DFT (PBEsol) predicts that Cu2AuIn (space group F-43m) has a lattice constant a of 6.255 Å, a density of 11.91 g/cm³, a mean distance to the nearest neighbour of 2.709 Å, a shortest distance from In to its first shell of neighbours of 2.709 Å and a longest distance from In to its first shell of neighbours of 2.709 Å. r2SCAN meta-GGA gives MgSnO3 (space group R3c) (at 5 GPa) a lattice constant a of 5.195 Å, a lattice constant c of 13.89 Å, a density of 5.860 g/cm³ and a mean distance to the nearest neighbour of 2.014 Å. DFT (PBEsol) predicts that AgBiO2 (space group P4mm) has a lattice constant a of 4.042 Å, a density of 9.705 g/cm³, a mean distance to the nearest neighbour of 2.276 Å, a shortest distance from Ag to its first shell of neighbours of 2.306 Å and a longest distance from Ag to its first shell of neighbours of 2.306 Å. DFT-LDA gives Eu4Ag3InAs4 (space group P-6m2) (at 1.5 GPa) a lattice constant a of 4.455 Å, a lattice constant c of 15.05 Å, a density of 8.640 g/cm³, a mean distance to the nearest neighbour of 2.758 Å, a shortest distance from As to its first shell of neighbours of 2.572 Å and a longest distance from As to its first shell of neighbours of 2.575 Å. DFT (PBE) predicts that cubic BaZrO3 (space group Pm-3m) has a lattice constant a of 4.236 Å, a density of 6.042 g/cm³, a mean distance to the nearest neighbour of 2.293 Å, a shortest distance from Zr to its first shell of neighbours of 2.118 Å and a longest distance from Zr to its first shell of neighbours of 2.118 Å. In experiments on BaZrO3 (Pm-3m), a = 4.193 Å (cubic perovskite) and the density is 6.26 g/cm³ (pycnometry). PBE+U gives KCoGeO4 (space group Pna2_1) a lattice constant a of 8.839 Å, a lattice constant b of 9.487 Å and a lattice constant c of 5.490 Å. DFT (PBEsol) predicts that NiAs-type TiS (+0.8% uniaxial strain along [0001]) has a lattice constant a of 3.200 Å, a lattice constant c of 6.467 Å, a density of 4.630 g/cm³, a mean distance to the nearest neighbour of 2.455 Å, a shortest distance from S to its first shell of neighbours of 2.455 Å and a longest distance from S to its first shell of neighbours of 2.455 Å. As measured, unstrained TiS (NiAs type, P63/mmc) has a = 3.299, c = 6.38 Å. As measured, unstrained TiS (P63/mmc) has a density of 4.46 g/cm³. DFT (PBE) gives cubic Laves phase CaRh2 (at 10 GPa) a lattice constant a of 7.392 Å, a density of 8.086 g/cm³, a mean distance to the nearest neighbour of 2.764 Å, a shortest distance from Rh to its first shell of neighbours of 2.614 Å, a longest distance from Rh to its first shell of neighbours of 2.614 Å and a change in volume of -6.626 %. As measured, CaRh2 (Fd-3m) at ambient pressure has a = 7.533 Å (powder). DFT (PBEsol) gives Ti3NbCo8 (space group P-4m2) (+1% uniaxial strain along [110]) a lattice constant a of 4.660 Å, a lattice constant c of 6.548 Å, a density of 8.269 g/cm³, a mean distance to the nearest neighbour of 2.439 Å, a shortest distance from Ti to its first shell of neighbours of 2.685 Å and a longest distance from Ti to its first shell of neighbours of 2.866 Å. DFT (PBE) predicts that WMo4 (space group I4/mmm) has a lattice constant a of 2.649 Å, a lattice constant c of 23.15 Å, a density of 11.60 g/cm³ and a mean distance to the nearest neighbour of 2.649 Å. DFT (PBEsol) predicts that Co2Ni2PbGe (space group P3m1) (at 10 GPa) has a lattice constant a of 3.980 Å, a lattice constant c of 5.349 Å, a density of 11.65 g/cm³, a mean distance to the nearest neighbour of 2.355 Å, a shortest distance from Ge to its first shell of neighbours of 2.250 Å and a longest distance from Ge to its first shell of neighbours of 2.422 Å. r2SCAN meta-GGA predicts that In2AsSb (space group P3m1) (at 4.5 GPa) has a lattice constant a of 4.352 Å, a lattice constant c of 7.191 Å, a density of 6.001 g/cm³, a mean distance to the nearest neighbour of 2.634 Å, a shortest distance from As to its first shell of neighbours of 2.591 Å and a longest distance from As to its first shell of neighbours of 2.632 Å. DFT (PBEsol) predicts that rock-salt SrO (space group Fm-3m) has a lattice constant a of 5.134 Å, a density of 5.086 g/cm³, a mean distance to the nearest neighbour of 2.567 Å, a shortest distance from O to its first shell of neighbours of 2.567 Å and a longest distance from O to its first shell of neighbours of 2.567 Å. Experimentally, it has a = 5.16 Å (rocksalt, 298 K) and a density of 5.009 g/cm³ (298 K). DFT (PBEsol) predicts that BiSbSTe2 (space group Cm) has a lattice constant a of 19.89 Å, a lattice constant b of 4.181 Å, a lattice constant c of 7.256 Å, a density of 6.860 g/cm³, a mean distance to the nearest neighbour of 2.894 Å and a β of the conventional cell of 97.55 °. DFT-LDA gives Ta4NiAl11 (space group C222) (+2% biaxial strain in the (001) plane) a lattice constant a of 5.428 Å, a lattice constant b of 8.653 Å, a lattice constant c of 10.60 Å, a density of 7.202 g/cm³, a mean distance to the nearest neighbour of 2.617 Å and a shortest distance from Al to its first shell of neighbours of 2.519 Å. r2SCAN meta-GGA gives Ta2Nb3TiC6 (space group Pm) (-3.6% uniaxial strain along [010]) a lattice constant a of 5.493 Å, a lattice constant b of 3.038 Å, a lattice constant c of 7.789 Å, a density of 9.717 g/cm³, a mean distance to the nearest neighbour of 2.191 Å and a shortest distance from Ta to its first shell of neighbours of 2.189 Å. DFT (PBE) predicts that HfZrN2 (space group C2/m) (C2/m order with 50% unlike pairs) has a lattice constant a of 10.71 Å, a lattice constant b of 3.228 Å, a lattice constant c of 11.19 Å, a density of 10.39 g/cm³, a mean distance to the nearest neighbour of 2.262 Å and a β of the conventional cell of 100.1 °. DFT (PBE) predicts that MgZnO2 (space group P-4m2) (-0.75% biaxial strain in the (001) plane) has a lattice constant a of 3.260 Å, a lattice constant c of 4.602 Å, a density of 4.133 g/cm³, a mean distance to the nearest neighbour of 1.988 Å, a shortest distance from Mg to its first shell of neighbours of 1.981 Å and a longest distance from Mg to its first shell of neighbours of 1.981 Å. DFT (PBE) gives PtPdGeSi (space group P2_1/m) (+0.5% biaxial strain in the (001) plane) a lattice constant a of 5.772 Å, a lattice constant b of 3.631 Å, a lattice constant c of 6.138 Å, a density of 10.38 g/cm³, a mean distance to the nearest neighbour of 2.470 Å and a shortest distance from Ge to its first shell of neighbours of 2.551 Å. DFT (PBE) gives B5AlN6 (space group R3) a lattice constant a of 4.614 Å, a lattice constant c of 13.05 Å, a density of 3.418 g/cm³, a mean distance to the nearest neighbour of 1.598 Å, a shortest distance from Al to its first shell of neighbours of 1.813 Å and a longest distance from Al to its first shell of neighbours of 1.814 Å. DFT (PBE) predicts that FeCoZnSi (space group F-43m) (at 9 GPa) has a lattice constant a of 5.683 Å, a density of 7.537 g/cm³, a mean distance to the nearest neighbour of 2.461 Å, a shortest distance from Co to its first shell of neighbours of 2.461 Å, a longest distance from Co to its first shell of neighbours of 2.461 Å and a change in volume of -5.242 %. r2SCAN+D3(BJ) gives ScSbSeTe2 (space group P2_1/m) (-4.5% biaxial strain in the (001) plane) a lattice constant a of 7.052 Å, a lattice constant b of 3.868 Å, a lattice constant c of 10.84 Å, a density of 5.793 g/cm³, a mean distance to the nearest neighbour of 2.751 Å and a shortest distance from Sc to its first shell of neighbours of 2.671 Å. DFT (PBEsol) gives tetragonal perovskite PbTiO3 (-1.5% biaxial strain in the (001) plane) a lattice constant a of 3.817 Å, a lattice constant c of 4.418 Å, a density of 7.818 g/cm³, a mean distance to the nearest neighbour of 1.984 Å, a shortest distance from Pb to its first shell of neighbours of 2.484 Å and a longest distance from Pb to its first shell of neighbours of 2.772 Å. In experiments on unstrained PbTiO3 (P4mm), the density is 7.9 g/cm³ (single crystal). In experiments on unstrained PbTiO3 (tetragonal perovskite, P4mm), a = 3.903, c = 4.144 Å (298 K). DFT (PBEsol) predicts that ScGaAl2N4 (space group Cm) (-1.5% uniaxial strain along [010]) has a lattice constant a of 11.78 Å, a lattice constant b of 3.172 Å, a lattice constant c of 5.607 Å, a density of 4.046 g/cm³, a mean distance to the nearest neighbour of 1.918 Å and a shortest distance from Sc to its first shell of neighbours of 2.010 Å.